DFT results

We ran PW91 on ZrSiS (P4/nmm, #129) (remark: doubtful: it includes the strain energy of another functional's geometry) and found that its ΔHf is -1.24 eV atom⁻¹. When zincblende GaN (F-43m, #216) is calculated with PBEsol, the atomic volume is 11.4 A^3/atom. Measurements on GaN (P63mc) find a volume of 11.52 Å³/atom (diffraction).